{"formula": "NaMnP", "sg": "P4/nmm", "xc": "r2SCAN+rVV10", "maximum eigenvalue of the hole effective-mass tensor [m0]": 19.66, "splitting between the top two valence bands at the VBM [eV]": 0.00, "minimum CB to CB+1 separation ΔE_min around the CBM [eV]": 0.00, "smallest energy separation to the next band among states near the valence band maximum [eV]": 0.00}
{"formula": "CaTeBrF", "sg": "P4/nmm", "xc": "r2SCAN+rVV10", "enthalpy of formation [eV atom⁻¹]": -2.5}
{"formula": "KBaNb₂O₆", "sg": "P4/mmm", "xc": "DFT-r2SCAN", "phonon-limited resistivity along the most conductive direction at 300 K [uOhm cm]": 19.85, "resistivity anisotropy ρ_max/ρ_min": 1.11, "phonon-limited resistivity at 77 K from the Ziman formula (r2SCAN) [uOhm cm]": 1.01, "temperature coefficient of the phonon-limited resistivity at 300 K in r2SCAN [% per K]": 0.486, "electron transport lifetime τtr at 300 K (Drude model, r2SCAN) [fs]": 17.3, "intraband plasma energy at the r2SCAN level [eV]": 3.71}
{"formula": "MgGa₂As₃H₃Se", "sg": "Cmc2₁", "xc": "DFT-r2SCAN", "net magnetization [μ_B/atom]": 0.0}
{"formula": "KSbO₂", "sg": "C2/c", "xc": "rev-vdW-DF2", "net magnetization [μ_B/atom]": 0.0}
{"formula": "beta-FeP4", "sg": "C2/c", "xc": "DFT-r2SCAN", "remark": "without LO-TO splitting", "highest-frequency Γ mode without LO–TO splitting [cm^-1]": 534}
{"formula": "Zn₂GeO₄", "sg": "I4̄2m", "xc": "DFT-HSE06", "theoretical lowest direct bandgap [eV]": 4.02, "measured": "Zn2GeO4 (R-3): band gap = 4.68 eV"}
{"formula": "ordered Ba₀.₅Ca₀.₅F₂", "sg": "Cmc2₁", "xc": "DFT-r2SCAN", "theoretical density [g cm⁻³]": 3.98, "formation energy with respect to competing phases [meV/atom]": 71, "atomization energy per atom [eV atom⁻¹]": 5.42}
{"formula": "Pd2MnSn", "sg": "Fm-3m", "xc": "DFT-r2SCAN", "maximum on-site magnetic moment [Bohr magnetons]": 4.21, "μ_0M_s [T]": 0.78, "absolute value of the spin polarization at EF [%]": 10, "measured": "ordered moment = 4.23 μB (for Mn, magnetic and neutron diffraction study), saturation moment per atom = 1.058 μB (saturation magnetisation)"}
{"formula": "CaPb3I8", "sg": "R-3m", "xc": "r2SCAN+rVV10, at 0 K, by one route", "spontaneous polarization Ps [μC/cm2]": 0.0}
{"formula": "AuAlCl₄", "sg": "P4̄2c", "xc": "HSE06+D3", "cell volume per atom [A^3/atom]": 27}
{"formula": "SrHgTl₂", "sg": "P4/mmm", "xc": "r2SCAN, from the optical spectrum", "plasma frequency of the conduction electrons [eV]": 6.96}
{"formula": "zincite (ZnO)", "case": "gap: G0W0, wavelength: 589, thickness: 500", "xc": "DFT-r2SCAN", "theoretical Kane energy parameter of the lowest vertical band-to-band transition [eV]": 3.18}
{"formula": "YNiGe₂", "sg": "Immm", "xc": "DFT-r2SCAN", "rms Fermi velocity [10⁵ m/s]": 5.22, "ωp,max/ωp,min": 1.60}
{"formula": "KReO₄", "sg": "F4̄3m", "xc": "DFT-r2SCAN", "theoretical density [g cm⁻³]": 1.88, "atomization energy per atom [eV atom⁻¹]": 5.20, "measured": "KReO4 (tetragonal, I41/a): density = 4.68 g/cm³"}
{"formula": "LiMoAlSi", "sg": "F4̄3m", "xc": "DFT-r2SCAN", "enthalpy of formation [eV atom⁻¹]": 0.0}
{"formula": "Hf2NbHS6", "sg": "R3m", "xc": "r2SCAN+D4, averaged at 300 K", "avg. mh* [m0]": 0.50}
{"formula": "rutile-type ZrO₂", "sg": "P4₂/mnm", "case": "temperature: 600", "xc": "Boltzmann equation in r2SCAN", "orientationally averaged κ_lat at 600 K from r2SCAN [W m⁻¹ K⁻¹]": 8.5, "lowest principal lattice thermal conductivity at 600 K from the phonon Boltzmann equation with r2SCAN force constants [W m⁻¹ K⁻¹]": 7.40, "lattice thermal conductivity anisotropy ratio κ_max/κ_min at 600 K (BTE, r2SCAN)": 1.46, "mean relative phonon linewidth at 600 K (BTE, r2SCAN) [%]": 4.8, "proportion of κL due to wave-like phonon tunnelling at 600 K (Boltzmann equation, r2SCAN) [%]": 6}
{"formula": "BaNb₂O₆", "sg": "R3m", "xc": "DFT-r2SCAN", "net magnetization [μ_B/atom]": 0.0}
{"formula": "Li3MnOF3", "sg": "P4/nmm", "xc": "r2SCAN+U", "net magnetization [μ_B/atom]": 0.0}
{"formula": "alpha-Zn₂V₂O₇", "xc": "DFT-r2SCAN", "remark": "without LO-TO splitting", "highest-frequency Γ mode without LO–TO splitting [cm^-1]": 980}
{"formula": "La2NI2Br", "sg": "Ibam", "xc": "DD-r2SCANH with spin-orbit coupling", "minimum direct energy gap less the fundamental gap with the dielectric-dependent hybrid DD-r²SCANH [eV]": 0.00}
{"formula": "Li2Al3O4N", "sg": "Cmc21", "xc": "DFT-r2SCAN", "enthalpy of formation [eV atom⁻¹]": -2.7}
{"formula": "Zr₁₁Ga₅", "sg": "I422", "xc": "DFT-PBE", "enthalpy of formation [eV atom⁻¹]": -0.4}
{"formula": "ZrMo", "sg": "Pm3̄m", "xc": "DFT-r2SCAN", "net magnetization [μ_B/atom]": 0.0}
{"formula": "K2PbP4O12", "sg": "I-4", "xc": "at 0 K, r2SCAN", "maximum rij^S [pm/V]": 4.34, "highest ratio of constant-strain n³r to relative permittivity along the field [pm/V]": 1.64, "maximum clamped electro-optic figure of merit n³r [pm/V]": 18.2}
{"formula": "RbFeSe₂", "sg": "Immm", "xc": "r2SCAN+rVV10", "theoretical density [g cm⁻³]": 4.29, "formation energy with respect to competing phases [meV/atom]": 11, "atomization energy per atom [eV atom⁻¹]": 3.71}
{"formula": "BaRe₂P₂", "sg": "I4/mmm", "xc": "DFT-r2SCAN", "flat-surface solar absorptance [%]": 49, "plasmonic figure of merit −ε′/ε″ at 532 nm": 0.00, "optical reflectance for 532 nm light [%]": 44, "visible light transmission (VLT) at 10 nm film thickness [%]": 35}
{"formula": "BaH₂S₂", "sg": "R3̄m", "xc": "DFT (LDA)", "1/α at 30.4 nm (TDDFT) [nm]": 133.8, "1/α at 58.4 nm (TDDFT) [nm]": 9.9, "TDDFT reflectance at 30.4 nm [%]": 0.32, "TDDFT reflectance at 58.4 nm [%]": 11.8, "ratio of the absorption depth at 30.4 nm to that at 58.4 nm": 13.5}
{"formula": "Ag₃P₂Te", "sg": "P2₁/c", "xc": "DFT-r2SCAN", "cell volume per atom [A^3/atom]": 22}
{"formula": "ScVGe", "sg": "P4/nmm", "xc": "DFT-r2SCAN", "enthalpy of formation [eV atom⁻¹]": -0.7}
{"formula": "CsAuSe₃", "sg": "C2/c", "xc": "an independent-particle absorption spectrum (r2SCAN+rVV10, shifted to HSE06's gap)", "high-frequency dielectric constant ε∞ in the independent-particle approximation": 6.89, "polarization anisotropy of the absorption onset [eV]": 0.13, "theoretical absorption onset relative to the band gap [eV]": 0.35}